crystal & symmetry & case & observed & theory & remark & calculated min. direct gap [eV] \\
\hline
GaInLu$_{2}$O$_{6}$ & P-6m2, No. 187 & - & - & PBEsol & - & 2.070 \\
trigonal Se & - & -1.6% (0001) biaxial strain & unstrained Se (P3221): smallest direct gap 1.95 eV (at an unstated temperature) & HSE06@PBE & - & 0.870 \\
Sn$_{5}$Si$_{7}$ & P3m1, No. 156 & +0.8% (10-10) biaxial strain & - & HSE06 & - & 0.301 \\
InPS$_{4}$ & I-4, No. 82 & +2% (001) biaxial strain & unstrained InPS4 (I-4): band gap 3.44 eV & PBE & - & 2.479 \\
Sr2Ta2O7 & Fd-3m & on the lattice of Ca2Ta2O7 & unstrained Sr2Ta2O7 (Cmcm): band gap 4.6 eV (powder) & revPBE & - & 1.534 \\
Sc$_{2}$Ba$_{3}$O$_{6}$ & I4/mmm, No. 139 & - & - & HSEsol & - & 3.384 \\
AlGaAsSb & R3m, No. 160 & +1.6% (0001) biaxial strain & - & GW (G₀W₀@PBE) & - & 0.806 \\
fluorite SiO$_{2}$ & - & - & SiO2 (P42/mnm): optical gap 8.75 eV (single crystal, 290 K, optical absorption threshold) & rev-vdW-DF2 & - & 1.975 \\
TiSiC2 & P3m1 & +1% biaxial strain in the (0001) plane & - & PBE & - & 1.106 \\
rock-salt RbF & Fm-3m & - & band gap 10.3 eV & optB86b-vdW & - & 5.810 \\
Zn$_{2}$CdO$_{3}$ & P6$_{3}$mc, No. 186 & ε_[0001] = +0.8%, uniaxial & - & LDA & doubtful: the gap is so narrow that the bands may be crossed or inverted & 0.066 \\
SnGeSi$_{4}$N$_{8}$ & Pm, No. 6 & -3% (001) biaxial strain & - & GFN1-xTB (tight binding) & - & 1.805 \\
Ti$_{3}$ZrO$_{8}$ & P-4m2, No. 115 & external pressure of 16 GPa & - & LDA & - & 2.185 \\
SnSi$_{5}$C$_{6}$ & C2, No. 5 & +1.6% (100) biaxial strain & - & LDA & - & 1.456 \\
anatase (TiO$_{2}$) & - & relaxed from C2/c & smallest direct gap 3.98 eV (anatase, experiment quoted from earlier work) & GW (G₀W₀@PBE) & - & 3.974 \\
TiZrO$_{4}$ & Cmmm, No. 65 & - & TiZrO4 (alloy, Pbcn): band gap 3.65 eV (diffuse reflectance at room temperature) & r2SCAN & - & 2.607 \\
Cs$_{2}$IBr & Fm-3m, No. 225 & +0.8% (001) biaxial strain & - & PBEsol0 & - & 5.781 \\
Be$_{2}$RbBO$_{3}$F$_{2}$ & R32, No. 155 & - & optical gap 8.18 eV (UV absorption edge) & HSE06@PBE & - & 7.907 \\
WMoSe2Te2 & P3m1 & -1.5% biaxial strain in the (0001) plane & - & HSE06 & - & 1.766 \\
WTiO$_{5}$ & Pm, No. 6 & ε_[001] = -1.2%, uniaxial & - & PBE & - & 1.452 \\
La3AgGeS7 & P63 & - & band gap 2.5 eV (hexagonal) & TPSS & - & 2.228 \\
Y$_{2}$GeSiO$_{7}$ & Cm, No. 8 & ε_[001] = +3%, uniaxial & - & GW (G₀W₀@PBE) & - & 6.670 \\
AlGa$_{2}$N$_{3}$ & C2/m, No. 12 & - & AlGa2N3 (alloy, P63mc): band gap 4.09 eV (film, photoluminescence peak) & HSEsol & - & 2.158 \\
WSeS & - & sheet & - & GFN1-xTB (tight binding) & - & 2.102 \\
Ti$_{2}$SnBaO$_{6}$ & P4mm, No. 99 & - & - & GW (G₀W₀@PBE) & - & 3.644 \\
Na$_{5}$RbS$_{6}$ & Amm2, No. 38 & +1.5% (010) biaxial strain & - & PBEsol & - & 1.669 \\
SnZrSr$_{2}$O$_{6}$ & Pmna, No. 53 & - & - & optB86b-vdW & - & 2.551 \\
rocksalt MgTe & - & - & MgTe (F-43m): band gap 3.5 eV (quoted in the Experimental column of Table 1) & GLLB-SC & - & 3.613 \\
cubic HfSnO$_{3}$ & - & external pressure of 3 GPa & - & PBE0@PBE & - & 3.370 \\
TiSiO$_{4}$ & F-43m, No. 216 & at the lattice parameters of ZrSiO$_{4}$ & - & GW (G₀W₀@LDA) & - & 6.370 \\
Na$_{4}$Br$_{3}$Cl & Pm-3m, No. 221 & external pressure of 1.5 GPa & - & GW (G₀W₀@PBEsol) & - & 7.124 \\
Ga$_{2}$B$_{3}$P$_{5}$ & Imm2, No. 44 & ε_[001] = -2.4%, uniaxial & - & HSE06@PBE & - & 1.355 \\